Computed values

According to optB88-vdW, Co2 V1 (Immm) has a net magnetization of 0.35 Bohr magnetons per atom.
According to DD-RSH-CAM, InAl5P2As4 (P3m1) (at 1.5 GPa) has a theoretical min. direct gap of 1.986 eV.
Measurements on unstrained B1 Co1 (Pnma) find a volume of 7.86 Å³/atom (diffraction). According to MACE-MPA-0 (machine-learned potential), B1 Co1 (I4_1/amd) (-0.5% isotropic strain within the (001) plane) has an atomic volume of 7.8 Å^3/atom.
At the GGA-PBEsol level, Ca8Pd6CuAg (Fmm2) (-4.5% biaxial strain in the (100) plane, other dimensions held) shows an electronic DOS in a window of about ±0.4 eV centered on the Fermi energy of 0.376 states/eV per atom, an E(ε) − E(0) of 42.21 meV per atom and an average in-plane stress (tensile positive) of -7.074 GPa.
At the rVV10 level, Cl6 Li2 Re1 (P-31m) (fixed Li2ReBr6 cell) shows a theoretical electronic band gap of 1.14 eV.
At the HSE level, F6 Ir1 Zn1 (P-31c) (remark: without LO-TO splitting) shows a top zone-centre optical mode of 660 cm⁻¹.
According to HSE, Cs2 Cu1 K1 Rb2 Sb2 (R-3m) (+2% isotropic strain within the (10-10) plane) has a theoretical min. direct gap of 1.317 eV, an E(ε) − E(0) of 2.623 meV per atom and an average in-plane stress (tensile positive) of 0.495 GPa.
According to r²SCAN, Al6 Ni5 (Immm) has a B_0 of 158 GPa.
At the r²SCAN level, Ba1 Cu4 P2 (R-3m) shows an atomic volume of 16.6 Å^3/atom.
At the GGA-PBEsol level, InAu2Sb (P4/mmm) (+1% uniaxial strain along [100]) shows an atomic volume of 22.4 Å^3/atom.
According to GGA-PBEsol, Ga2 Se1 Y2 (R-3m) (+1.5% isotropic strain within the (0001) plane) has an electronic DOS in a window of about ±0.2 eV centered on the Fermi energy of 0.255 states/eV per atom, an E(ε) − E(0) of 4.955 meV per atom and an average in-plane stress (tensile positive) of 2.508 GPa.
According to r²SCAN, Nb4W5 (I4/mmm) (+2.4% uniaxial strain along [110]) has an electronic DOS in a window of about ±0.2 eV centered on the Fermi energy of 0.567 states/eV per atom, an E(ε) − E(0) of 5.686 meV per atom and a uniaxial stress (tension positive) of 4.748 GPa.
At the r²SCAN level, Bi1 K2 Na1 (P6_3/mmc) shows a hole conductivity effective mass (directional harmonic mean) of 0.616 m0, a polycrystalline shear modulus in the Voigt-Reuss-Hill approximation of 9.52 GPa, a polycrystalline Young's modulus (Hill) of 23.29 GPa, an elastic stiffness constant C11 of 30.39 GPa and an elastic stiffness constant C12 of 8.39 GPa.
According to MACE-MPA-0 (machine-learned potential), Al3 Co2 Hf3 Rh1 (P-62m) has a formation energy from the elements of -0.66 eV atom⁻¹.
At the r²SCAN+rVV10 level, PdGeS2Se (C2/m) shows a m_e* of 0.40 m0.
At the DD-r²SCANH level, C16H12Te2 (P2_1/c) shows a theoretical min. direct gap of 2.514 eV.
According to PET-OMAD-S (machine-learned potential), N4 Ta2 Ti1 Zr1 (Pmm2) (-1% isotropic strain within the (001) plane) has an atomic volume of 10.3 Å^3/atom.
At the HSE level, Fe1 Si5 (I4/mcm) (-3% isotropic strain within the (001) plane) shows an atomic volume of 12.2 Å^3/atom.
According to rev-vdW-DF2, Hf1 S3 Te3 Zr2 (Cm) (+2.4% isotropic strain within the (001) plane) has an atomic volume of 27.3 Å^3/atom.
At the GGA-PBEsol level, Nb1 Pd4 Ti1 (C2/m) shows an average of the 12 shortest interatomic distances from the Nb site of 2.767 Å.
At the rev-vdW-DF2 level, Mg1 S3 Sn1 (R-3) shows a m_e* of 0.15 m0.
At the GFN1-xTB (tight binding) level, SnGe3C6 (I-4m2) shows an elastic-constant Debye temperature T_D of 643.0 K.
According to WC, Co6 Si4 Ti1 (P-6m2) has an electronic DOS in a window of about ±0.4 eV centered on the Fermi energy of 0.750 states/eV per atom.
According to r²SCAN, Ni1 Pt2 Si3 Zr3 (Imm2) (fixed Ti3Pt2NiSi3 cell) has a m_e* of 0.95 m0.
According to GGA-PBEsol, Co1 Si2 Ti2 (P4/mbm) (remark: without LO-TO splitting) has a top zone-centre optical mode of 481 cm⁻¹.
At the r²SCAN level, CuGa2AsS2 (I-4m2) shows a m_e* of 0.10 m0.
According to MACE-MPA-0 (machine-learned potential), Ga1 Nb4 O8 (F-43m) (remark: without LO-TO splitting) has a top zone-centre optical mode of 576 cm⁻¹.
At the HSE level, LaBiO2 (R-3m) shows a theoretical electronic band gap of 0.00 eV.
According to mBJ, Cd1 Pb3 S3 Se3 Zn2 (Cm) has a m_e* of 1.29 m0.
According to r²SCAN, Sc2Ni4SiGeC2 (Amm2) has an atomic volume of 12.4 Å^3/atom.
At the r²SCAN level, Ge3 Ir1 Sr1 (I4mm) (under uniaxial strain of +0.75% in the [110] direction) shows an average strain perpendicular to the loading direction of -0.227 %.
According to vdW-DF2, Au3NbTe4 (Imm2) (remark: doubtful: it includes the strain energy of another functional's geometry) has an energy relative to the P-43m ordering of 91.19 meV per atom.